Computed values

Ti2SiGeO8 (Imm2), on the lattice of Sn2SiGeO8 | HSE03 | calculated E_g: 2.67 eV
ordered Mg0.5Zn0.5Se0.5Te0.5 (#25) | GW (G₀W₀@PBE) | calculated E_g: 2.32 eV
ZnTe (F-43m) | GW (G₀W₀@PBE) | calculated E_g: 1.98 eV [observed: band gap = 2.25 eV (sphalerite, at Γ)]
CaPb (#123) | PBEsol | calculated E_g: 0.00 eV
CuCo3 (#123) | PBE | calculated E_g: 0.00 eV
SnSi3C4 (Amm2), -1.6% uniaxial strain along [100] | LDA | calculated E_g: 0.62 eV
VN (#129), at 4 GPa | r2SCAN | calculated E_g: 0.00 eV [observed: VN (NaCl type, Fm-3m) at ambient pressure: band gap = 0 eV (a metal, no gap)]
AuTlSeTe (#156), at 2 GPa | HSE03 | calculated E_g: 0.00 eV
ScLuO3 (#140) | PBE0 | calculated E_g: 3.63 eV
double perovskite Ba2ScTaO6 | HSEsol | calculated E_g: 4.57 eV [observed: band gap = 4.66 eV (powder, diffuse reflectance)]
ordered Cd0.5Zn0.5SnO3 (#146) | WC | calculated E_g: 1.20 eV
WMoTe4 (Pmma) | PBE0@PBE | calculated E_g: 1.80 eV